With DFT-PBEsol, we obtain for LiCl (P63mc) (-0.8% biaxial strain in the (0001) plane) (remark: without LO-TO splitting) an ω_max(Γ) of 387 1/cm. Measurements on LiCl (Fm-3m) find a highest zone-centre phonon of 201 cm⁻¹ (film, far-infrared transmission). Calculations on MgZnO2 (C2) (+1.5% uniaxial deformation along [010]) with MACE-MPA-0 (machine-learned potential) yield an E_strain of 0.565 meV/atom and a tension-positive uniaxial stress of 1.008 GPa. With PET-OMat-S (machine-learned potential), we obtain for rocksalt indium(III) nitride (Fm-3m) (remark: without LO-TO splitting) an ω_max(Γ) of 257 1/cm. Measurements on InN (F-43m) find a highest zone-centre phonon of 457 cm⁻¹ (film, Raman scattering). With WC, we obtain for CuCoAl2 (P4/mmm) a density of states within about 0.2 eV of the Fermi energy of 0.515 states/eV per atom and an average vF of 4.675 10⁵ m/s. Calculations on PbSi5C6 (P31m) with PET-OMAD-S+D3(BJ) (machine-learned potential) yield a volume per atom of 11.2 Å3/atom. With GFN1-xTB (tight binding), we obtain for Si5CGe4 (I-4m2) ((001)-plane biaxial strain: +1%) a volume per atom of 20.3 Å3/atom. With GW (G0W0 from PBE), we obtain for alpha-lithium metaaluminate (+1.6% uniaxial deformation along [1-100]) a calculated lowest direct band-gap energy E_dir of 8.754 eV. With DFT (LDA), we obtain for potassium scandium tetrafluoride (I-4m2) a calculated lowest direct band-gap energy E_dir of 5.718 eV.